First-principles data

With DFT (PBEsol), we obtain for trigonal Al2N3Sc (space group P3m1) (+3% uniaxial strain along [1-100]) a volume of 11.8 Å^3/atom.
Calculations on monoclinic Ge2O7SnZn (space group C2) with DFT (PBEsol) yield a volume of 12.3 Å^3/atom.
With GFN1-xTB (tight binding), we obtain for monoclinic GeSi (space group Cm) (+1.6% biaxial strain in the (010) plane) a volume of 23.6 Å^3/atom.
Calculations on orthorhombic C5Lu4Ni2 (space group Pmm2) with DFT (PBE) yield a volume of 13.2 Å^3/atom.
Calculations on TiMoCo (space group Ima2) (+1.2% biaxial strain in the (100) plane) with DFT (PBEsol) yield a volume of 13.9 Å^3/atom.
With DFT (PBE), we obtain for B2 TaRu (space group Pm-3m) a volume of 15.9 Å^3/atom. Experimentally, it has a volume of 16.19 Å³/atom (diffraction).
Calculations on orthorhombic BaO3Ti (-1% biaxial strain in the (001) plane) with PET-OMAD-S (machine-learned potential) yield a volume of 12.6 Å^3/atom. When unstrained BaO3Ti (Amm2) is measured, the volume is 12.87 Å³/atom (diffraction).
Calculations on hexagonal PbS (space group P63/mmc) with MS2 yield a volume of 32.1 Å^3/atom. Measurements on PbS (Fm-3m) find a volume of 25.86 Å³/atom (120 K, diffraction).